Calculated properties

epsilon-FeSi in P2_13, nickel replacing iron (NiFe), 1 in every 16 substituted by PBEsol → lattice parameter a 4.407 Å, avg. dopant–NN distance (13 neighbors) 2.531 Å, lattice volume change on a per-atom basis 0.226 %
alpha-RbN3 in I4/mcm by r2SCAN → lattice parameter a 6.310 Å, c lattice constant 7.458 Å; vs expt.: a = 6.36 Å (tetragonal)
LaPt6Ge3Si in P-6m2, nickel replacing platinum (NiPt) (11-fold site), 1 in every 18 substituted by r2SCAN → lattice parameter a 7.230 Å, c lattice constant 4.020 Å, avg. dopant–NN distance (11 neighbors) 2.751 Å, lattice volume change on a per-atom basis -0.824 %
NbTe4 in C2/c by PBEsol → lattice parameter a 9.182 Å, cell length b 9.202 Å, c lattice constant 6.780 Å
Zr6Bi2As in P31m, Sb substituting for Bi, 1 in 6 by r2SCAN → lattice parameter a 7.724 Å, c lattice constant 3.903 Å, avg. dopant–NN distance (9 neighbors) 3.021 Å, lattice volume change on a per-atom basis -0.618 %
MgAl23N16As8 in P3m1 by r2SCAN → lattice parameter a 6.731 Å, c lattice constant 16.91 Å
TaSnSe2 in P-6m2, antimony replacing tin (SbSn), 1 in every 9 substituted by r2SCAN → lattice parameter a 3.440 Å, c lattice constant 9.238 Å, avg. dopant–NN distance (2 neighbors) 2.951 Å, lattice volume change on a per-atom basis 0.209 %
AgCuCdGeSe4 in I-4, gold replacing cadmium (AuCd), 1 in every 4 substituted by r2SCAN → lattice parameter a 5.877 Å, c lattice constant 11.33 Å, avg. dopant–NN distance (4 neighbors) 2.608 Å, lattice volume change on a per-atom basis -0.836 %
Ti3Fe2Al in P4/mmm by r2SCAN → lattice parameter a 2.938 Å, c lattice constant 9.584 Å, D_calc 5.665 g cm⁻³, nearest-neighbor distance averaged over all atoms 2.584 Å, min. internuclear distance 2.543 Å
Li5ReN4 in Pmmn, molybdenum replacing rhenium (MoRe), 1 in every 4 substituted by r2SCAN → lattice parameter a 6.650 Å, cell length b 6.675 Å, c lattice constant 4.862 Å, avg. dopant–NN distance (4 neighbors) 1.860 Å, lattice volume change on a per-atom basis 0.681 %
Ge7C in Imm2, Sb substituting for Ge (site 5 of 7), 1 in 28 by PBEsol → lattice parameter a 3.863 Å, cell length b 25.06 Å, c lattice constant 6.628 Å, mean dopant–nearest-neighbour distance 2.246 Å, lattice volume change on a per-atom basis 1.787 %
ilmenite-type CuVO3 in R-3 by r2SCAN → lattice parameter a 4.928 Å, c lattice constant 14.06 Å
Pb4SnS4Te in I4mm by HSE06 → lattice parameter a 4.245 Å, c lattice constant 32.00 Å, D_calc 6.933 g cm⁻³, nearest-neighbor distance averaged over all atoms 2.826 Å, mean Te–neighbor distance (6 nearest neighbors) 3.286 Å
ZrSnS2Se2 in P-1 by r²SCAN+D3(BJ) → lattice parameter a 3.729 Å, cell length b 6.560 Å, c lattice constant 12.65 Å
FePt12In3 in P4/mmm by r2SCAN → lattice parameter a 3.990 Å, c lattice constant 15.89 Å
BaIrSbO6 in P312 by r2SCAN → lattice parameter a 5.304 Å, c lattice constant 5.762 Å
MnFe4Pt3Ni4 in Pmmm by r2SCAN → lattice parameter a 3.641 Å, cell length b 3.729 Å, c lattice constant 11.25 Å
IrRh4 in R-3m, cobalt replacing rhodium (CoRh) (next to 3 Ir and 9 Rh), 1 in every 28 substituted by r2SCAN → lattice parameter a 2.690 Å, c lattice constant 32.93 Å, avg. dopant–NN distance (12 neighbors) 2.670 Å, lattice volume change on a per-atom basis -0.404 %
TiCoAl2 in R-3m by r2SCAN → lattice parameter a 2.779 Å, c lattice constant 26.11 Å, D_calc 4.586 g cm⁻³, nearest-neighbor distance averaged over all atoms 2.610 Å, min. internuclear distance 2.554 Å
In5GaP4Sb2 in Pm, aluminum replacing indium (AlIn) (site 1 of 5), 1 in every 10 substituted by r2SCAN → lattice parameter a 7.374 Å, cell length b 4.249 Å, c lattice constant 10.41 Å, avg. dopant–NN distance (4 neighbors) 2.443 Å, lattice volume change on a per-atom basis -1.911 %
Hf2Ge in I4/mcm, lead replacing germanium (PbGe), 1 in every 8 substituted by r2SCAN → lattice parameter a 6.652 Å, c lattice constant 5.337 Å, avg. dopant–NN distance (10 neighbors) 2.887 Å, lattice volume change on a per-atom basis 2.526 %
Ta4Nb3VC8 in P2/m by r2SCAN → lattice parameter a 6.281 Å, cell length b 3.144 Å, c lattice constant 8.864 Å
B3As2Sb in I-4m2, phosphorus replacing arsenic (PAs), 1 in every 10 substituted by r2SCAN → lattice parameter a 3.481 Å, c lattice constant 14.83 Å, avg. dopant–NN distance (4 neighbors) 2.009 Å, lattice volume change on a per-atom basis -1.067 %
haradaite (SrVSi2O7) by r2SCAN → lattice parameter a 5.308 Å, cell length b 14.60 Å, c lattice constant 7.031 Å; vs expt.: a = 5.33, b = 14.64, c = 7.06 Å (diffraction, on the paper's own axes)